Crystal & Space group & System & Functional & Remark & Result & experimental value \\
\hline
RaP$_{2}$O$_{6}$ & P$\bar{3}$1m, trigonal & - & r²SCAN & - & low-frequency dielectric constant 10.0 & - \\
Pb$_{2}$Ba$_{2}$P$_{2}$O & I4/mmm, tetragonal & - & r²SCAN & - & E$_{form}$ -0.98 eV/atom & - \\
Ca$_{2}$C & Fm$\bar{3}$m, cubic & - & r²SCAN & - & average volume per atom 20.4 Å3/atom & - \\
GaAu$_{2}$Ba & R$\bar{3}$m, rhombohedral & - & SevenNet-l3i5 (machine-learned potential) & - & average volume per atom 26.6 Å3/atom & - \\
GaCoBa$_{2}$ & R3m, rhombohedral & -0.5% [11$\bar{2}$0] uniaxial strain & r²SCAN & without LO-TO splitting & top zone-centre optical mode 187 1/cm & - \\
In$_{2}$O$_{3}$ & Pmma, orthorhombic & - & r²SCAN & - & average volume per atom 13.2 Å3/atom & In2O3 (R-3c): volume = 12.61 Å³/atom (diffraction) \\
PbNiScLi & F$\bar{4}$3m, cubic & - & r²SCAN & - & harmonic average of the effective mass of holes over crystal directions 0.320 m_0; isotropic shear modulus μ (Hill approximation) 57.59 GPa; Young's modulus E in the Hill approximation 142.3 GPa; elastic stiffness constant C$_{11}$ 145.1 GPa; elastic stiffness constant C$_{12}$ 61.79 GPa & - \\
NbSc$_{2}$LiO$_{6}$ & R3, rhombohedral & - & MACE-MPA-0 (machine-learned potential) & - & average volume per atom 12.0 Å3/atom & - \\